Calculated properties

| Crystal | Space group | Case | Theory | Remark | Lattice thermal conductivity κ$_L$ along c at 300 K [W/(m·K)] | experimental value |
|---|---|---|---|---|---|---|
| Mg3BN3 | P4/mmm | +2.4% uniaxial strain along [001] | DFT-r2SCAN | doubtful | 11.95 | - |
| Ag$_2$BGaS$_4$ | No. 82 | - | DFT-PBEsol | doubtful | 1.061 | - |
| Ga$_3$In$_2$P$_2$Sb$_3$ | No. 160 | - | DFT-PBEsol | doubtful | 4.638 | - |
| S$_4$SnZr | No. 164 | superlattice with a 1 + 1 repeat | r2SCAN+D3(BJ) | doubtful: two programs disagree under rev-vdW-DF2 | 2.241 | - |
| AlAs$_6$BGa$_4$ | No. 156 | - | DFT-r2SCAN | doubtful | 14.27 | - |
| berndtite (stannic sulfide) | No. 164 | - | rev-vdW-DF2 | doubtful: two programs disagree under rev-vdW-DF2 | 2.291 | SnS2 (P-3m1): thermal conductivity 3.45 W/(m K) (nanostructure, 16 nm, in the basal plane, 295 K, microfabricated thermoelectric measurement platform) |
| In3Al2As3Sb2 | R3m | - | DFT-r2SCAN | doubtful | 6.449 | - |
| Al$_3$In$_2$Sb$_5$ | No. 160 | - | DFT-r2SCAN | doubtful | 10.49 | - |